DFT results

## Ba<sub>2</sub>NF [P-3m1, #164]
HSE06@PBE results
theoretical band-gap energy: 2.61 eV

## In<sub>2</sub>Ga<sub>2</sub>As<sub>3</sub>Sb [Pm, #6], biaxially strained by +3% in the (001) plane, cell otherwise fixed
PBEsol results
mean nearest-neighbour distance: 2.567 Å
min. In–1NN distance: 2.670 Å
distance from indium to the furthest atom in its first coordination sphere: 2.826 Å

## Mo2VReS8 [P-6m2]
r²SCAN+rVV10 results
magnetic moment: 0.14 μ_B/atom

## CoAl [R-3m, #166]
PBE results
magnetic moment: 0.34 μ_B/atom

## Sb4SeTe5 [P1], +1% biaxial strain in the (010) plane
r²SCAN results
theoretical E<sub>g</sub>^dir: 0.294 eV

## InBa2NbO6 [P4/mmm]
GW (G₀W₀@PBEsol) results
theoretical band-gap energy: 1.80 eV

## osbornite (TiN), [001] axis strained uniaxially by +1%
PBEsol results
density of states within about 0.2 eV of the Fermi energy: 0.407 states/eV per atom
Fermi velocity averaged over the Fermi surface: 7.251 10⁵ m/s
strain energy: 1.545 meV per atom
stress along the uniaxial loading direction (positive for tension): 5.585 GPa

## cubic SrTiO3 [Pm-3m], +2% uniaxial strain along [110], other dimensions held
PBE results
theoretical E<sub>g</sub>^dir: 2.101 eV
observed: unstrained SrTiO3 (Pm-3m): smallest direct gap = 3.74 eV (photoelectrolysis quantum efficiency)

## AlVC<sub>2</sub> [P3m1, #156]
PBEsol results
lattice constant a: 3.350 Å
lattice constant c: 12.94 Å
crystallographic density D<sub>x</sub>: 4.037 g/cm3
mean nearest-neighbour distance: 1.965 Å

## Ta<sub>2</sub>CuAl [Pmmm, #47]
r²SCAN results
remark: doubtful: it includes the strain energy of another functional's geometry
ΔE<sub>f</sub>: -0.09 eV per atom

## ScSbSeSTe, sheet, +2% biaxial strain in its plane
PBE results
orientationally averaged effective hole mass (harmonic average): 0.615 m0
strain energy: 6.269 meV per atom
average in-plane stress (tensile positive): 1.775 N/m

## HgIn [R-3m, #166], biaxially strained by -0.75% in the (0001) plane
PBE results
volume: 27.1 Å³/atom
observed: unstrained HgIn (R-3m): volume = 24.34 Å³/atom (diffraction)